Computed values

- LiNbO2 (space group P63/mmc), Na substituting for Li, 1 in 8: MS2 (remark: doubtful: it includes the strain energy of another functional's geometry) substitution energy E_sub 0.97 eV
- In1 Sc2 Se1(11-20) surface (space group P63/mmc, No. 194), thickness t = 5.4 Å: BEEF-vdW (remark: doubtful: it includes the strain energy of another functional's geometry) γ_surf 0.91 J m-2
- Mn3Co8Si5 (space group Pm-3m), neutral Co-on-Si antisite (site 1 of 3), 32-atom cell, from the pure elements: PET-OMat-S (machine-learned potential) ΔE_f 0.96 eV
- NaLiTe (space group Pnma), (010) surface, 9.1 Å film: GW (G0W0 from PBEsol) theoretical E_g^dir 3.680 eV
- As3 P1 Rh4 Ti4 (space group P-43m, No. 215): PET-OMAD-S (machine-learned potential) volume per atom 16.2 A^3/atom
- YZnIn2 (space group P4/mmm), La substituting for Y, 1 in 8: SG4 density of electronic states g(E) within roughly 0.4 eV on either side of the Fermi level 0.397 states/eV per atom
- lutetium oxyselenide (space group P63/mmc, No. 194), neutral interstitial lutetium, 30-atom host supercell: SOGGA (remark: doubtful: the moment doesn't fit the electron count, so bands are partly filled on this k-mesh) net spin magnetization integrated over the cell 0.626 Bohr magnetons, maximum local spin moment 0.037 Bohr magnetons
- Ag3 Mg4 Sn1(11-20) surface (space group R-3m, No. 166), thickness t = 4.7 Å: HSEsol (remark: doubtful: it includes the strain energy of another functional's geometry) γ_surf 0.78 J m-2
- Ga4 In2 Se1 Te5, neutral selenium antisite on the tellurium site (site 5 of 5) in a sheet, 36-atom host supercell: HSE06 (remark: doubtful) E_vac − E_VBM 5.59 eV
- Cr2 La1 P2 (space group I4/mmm, No. 139): HSE03 density of electronic states g(E) within roughly 0.2 eV on either side of the Fermi level 0.429 states/eV per atom, degree of spin polarisation around E_F -26.43 %, maximum local spin moment 2.516 Bohr magnetons
- Ag2 Ge1 Hg1 Te4 (space group I-4, No. 82), substitutional cadmium impurity at the silver site (site 1 of 2), 1/8 substitution: MACE-MPA-0+D3(BJ) (machine-learned potential) substitution energy E_sub -0.47 eV
- Re1 Se1 Te1, substitutional sulfur impurity at the selenium site (site 1 of 2) in a sheet, 1/12 substitution: SCAN+rVV10 (remark: doubtful: it includes the strain energy of another functional's geometry) substitution energy E_sub -0.43 eV
- hexagonal close-packed aluminum, gold at a substitutional site, 1/36 substitution: r2SCAN-L (remark: doubtful) density of electronic states g(E) within roughly 0.4 eV on either side of the Fermi level 0.381 states/eV per atom
- Sb2Se3, S substituting for Se (site 1 of 2) in a sheet, 1 in 18: PBEsol (remark: doubtful: the result may have an error that comes from the set-up or the analysis) E_vac − E_VBM 4.97 eV
- LaCuIrGe2 (space group I-4m2), Co substituting for Ir, 1 in 5: PBEsol+DMFT largest persistent d-electron local moment in the paramagnet 1.008 Bohr magnetons, maximum equal-time d-shell moment 1.589 Bohr magnetons
- Ca2PbBr6 (space group C2/m), sheet, 2 layers: r2SCAN+rVV10+SOC theoretical E_g^dir 3.386 eV
- WMo10 (space group C2/m), (100) surface, 4.8 Å film: PBEsol density of electronic states g(E) within roughly 0.2 eV on either side of the Fermi level 1.103 states/eV per atom
- Hf2 S4 Te2 V1, free-standing 2D crystal: r²SCAN density of electronic states g(E) within roughly 0.4 eV on either side of the Fermi level 0.284 states/eV per atom, degree of spin polarisation around E_F 65.97 %, maximum local spin moment 1.603 Bohr magnetons
- Al1 B8 Ta3 (space group P6/mmm, No. 191): PBEsol (remark: doubtful: the average over energy may be far from the value at the Fermi level itself, and can even change the other way) density of electronic states g(E) within roughly 0.4 eV on either side of the Fermi level 0.234 states/eV per atom
- Al2SiTe (space group I-42d): PBEsol incompressibility 57 GPa
- SrO2 (space group Immm), (100) surface, 14.7 Å film: r2SCAN+D3(BJ)-ATM γ_surf 1.00 J m-2
- D019 Fe3Sn (space group P63/mmc, No. 194): PBEsol density of electronic states g(E) within roughly 0.4 eV on either side of the Fermi level 0.780 states/eV per atom, degree of spin polarisation around E_F -24.56 %, maximum local spin moment 2.217 Bohr magnetons; vs experimental value: ordered moment 2.27 μB (single crystal, for Fe, 2 K, SQUID saturation magnetisation per Fe)
- Sc4Mn4Pb3Si (space group I4mm): PBEsol+DMFT theoretical energy gap 0.00 eV
- Nb1 Sc1 Si1 (space group P4/nmm, No. 129): LDA (remark: doubtful: it includes the strain energy of another functional's geometry) E_f -0.66 eV/atom